First-principles data

| Formula | Symmetry | Case | Functional | Remark | Result | experimental value |
|---|---|---|---|---|---|---|
| trigonal GaAl₃N₂P₂ | P3m1, No. 156 | - | r2SCAN+rVV10 | - | formation energy from the elements -0.64 eV/atom | - |
| Ag2CuSnSe4 | I-42m | (100) surface, 11.4 Å film | BEEF-vdW | - | workfunction 5.17 eV | - |
| tetragonal CoNi₂CuAl₄ | P4mm, No. 99 | neutral nickel-site vacancy (V_Ni) (site 2 of 2), periodic cell with 32 atoms | vdW-DF2 | - | N(E) within ~0.4 eV of E_F 0.366 states/eV per atom; spin polarisation near the Fermi level 5.16 %; total spin magnetic moment of the cell 1.852 μ_B; highest spin moment of any atom 0.489 μ_B | - |
| weissbergite (thallium antimony sulfide) | - | - | PET-MAD-S 1.6 (machine-learned potential) | - | volume per atom 28.0 A^3/atom | volume = 26.66 Å³/atom (diffraction) |
| monoclinic Ag₇InSn₂ | C2/m, No. 12 | - | GGA-PBEsol | - | formation energy from the elements -0.02 eV/atom | - |
| cubic double perovskite Ba₂YMoO₆ | - | tin-on-molybdenum substitution (Sn_Mo), 1 in every 4 substituted | r²SCAN | - | substitution energy 0.45 eV | - |
| G-phase MnAl₁₂ | - | niobium-on-manganese substitution (Nb_Mn), 1 in every 4 substituted | HSE | - | substitution energy -1.89 eV | - |
| Pd2NiSi4 | C2/m | - | r²SCAN | - | N(E) within ~0.4 eV of E_F 0.342 states/eV per atom | - |
| orthorhombic Mo₄C₃Si | Pmm2, No. 25 | gallium-on-silicon substitution (Ga_Si), 1 in every 4 substituted | HSE | - | substitution energy 1.76 eV | - |
| tetragonal SrAu₂Ag₂ | I4/mmm, No. 139 | copper-on-silver substitution (Cu_Ag), 1 in every 10 substituted | HSE | - | N(E) within ~0.4 eV of E_F 0.292 states/eV per atom | - |
| trigonal tellurium | P3₁21, No. 152 | substitutional indium (In_Te), 1 in every 27 substituted | PET-OMat-S+D3(BJ) (machine-learned potential) | - | substitution energy -0.25 eV | - |
| monoclinic Zr₂TiV₃N₈ | Cm, No. 8 | - | PET-OMat-S (machine-learned potential) | - | formation energy from the elements -1.24 eV/atom | - |
| trigonal ordered Ba₀.₂₅Ca₀.₇₅Pd₂ | P3m1, No. 156 | neutral palladium-site vacancy (V_Pd) (site 1 of 4), 36-atom host supercell, chemical potentials taken from the elemental phases | r²SCAN | - | defect formation energy 1.50 eV | - |
| LiLa2FeO6 | R-3 | Pt substituting for Li, 1 in 4 | r²SCAN | not the ground state | cell parameter a 5.545 Å; cell length c 13.24 Å; mean distance between the dopant and its 6 nearest neighbours 1.996 Å; ΔV/V (per-atom volumes) 4.799 % | - |
| CoNiCuAl2 | P3m1 | (11-20) surface, 7.8 Å film | LDA | doubtful: it includes the strain energy of another functional's geometry | surface energy γ 1.91 J m⁻² | - |
| hexagonal Zr₃PtCu₂Al₃ | P6̄2m, No. 189 | - | GGA-PBEsol | without LO-TO splitting | highest phonon wavenumber at q = 0 (without LO–TO splitting) 357 cm-1 | - |
| mcbirneyite (copper(II) orthovanadate) | - | - | B3LYP | - | calculated largest energy gap near the Fermi level 2.778 eV; calculated HOMO-LUMO energy gap ΔE_HL 2.778 eV; highest spin moment of any atom 0.738 μ_B | band gap = 2.18 eV (powder, diffuse reflectance) |
| orthorhombic La₂TaN₃O | Immm, No. 71 | neutral tantalum interstitial (Taᵢ), 35-atom host supercell, chemical potentials taken from the elemental phases | optPBE-vdW | doubtful: it includes the strain energy of another functional's geometry | defect formation energy 4.24 eV | - |
| MoVS3Se | Cm | - | vdW-DF3-opt1 | doubtful: it includes the strain energy of another functional's geometry | formation energy from the elements -0.97 eV/atom | - |
| Cu5ZnO8 | F-43m | - | r²SCAN | - | cell parameter a 8.243 Å | - |
| monoclinic CaMg₅Se₆(010) | C2/m, No. 12 | film thickness 17.6 Å | GGA-PBEsol | - | ionization energy 5.00 eV | - |
| Ni2SiO4 | Fd-3m | Cd substituting for Ni, 1 in 8 | HSE | - | calculated largest energy gap near the Fermi level 4.515 eV; calculated HOMO-LUMO energy gap ΔE_HL 4.515 eV; total spin magnetic moment of the cell 14 μ_B; highest spin moment of any atom 1.750 μ_B | - |
| Ta4Os3Ru | C2 | - | rMS-RPBEl | - | N(E) within ~0.4 eV of E_F 0.644 states/eV per atom | - |
| zinc-blende boron phosphide | F4̄3m, No. 216 | chlorine-on-phosphorus substitution (Cl_P), 1 in every 27 substituted | r²SCAN | - | cell parameter a 4.548 Å; mean distance between the dopant and its 4 nearest neighbours 2.227 Å; ΔV/V (per-atom volumes) 1.051 % | - |